* Rb2BiH (Cmcm): r²SCAN volume 44.4 Å3/atom
* LaNiPb (P63/mmc): r²SCAN volume 24.9 Å3/atom
* Na2PdH3 (Immm): r²SCAN volume 12.3 Å3/atom
* rhombohedral Ga2Ca4As2S3 (R-3m): r²SCAN volume 23.0 Å3/atom
* tetragonal PtLi2H2 (I4/mmm): r²SCAN volume 9.9 Å3/atom
* monoclinic CdNO3Br (Pc): HSE06+D3 volume 17.1 Å3/atom
* rhombohedral AgI2Br2 (R-3m): vdW-DF3-opt2 volume 33.1 Å3/atom
* Ag2I3Br4 (R-3m): vdW-DF3-opt2 volume 32.8 Å3/atom
* monoclinic Sr3Si2As4 (C2/c): r2SCAN+rVV10 volume 26.7 Å3/atom; vs experiment: volume 26.78 Å³/atom (diffraction)
* C11b Ni2Ta: r²SCAN volume 12.9 Å3/atom; vs experiment: volume 13.23 Å³/atom (diffraction)
* tetragonal OsLaN (P42/mmc): r²SCAN volume 18.3 Å3/atom
* tetragonal PdAgCs2I5 (P4/mmm): r2SCAN+rVV10 volume 40.7 Å3/atom
* YIr3Ga2 (P6/mmm): r²SCAN volume 17.0 Å3/atom
* monoclinic NbO2F (niobium dioxide fluoride) (Cc): r²SCAN volume 14.8 Å3/atom
* monoclinic RbCs2Cl3F12 (C2/m): HSE06 volume 19.8 Å3/atom
* Y4Pd2CuAu (I4/mmm): r²SCAN volume 21.7 Å3/atom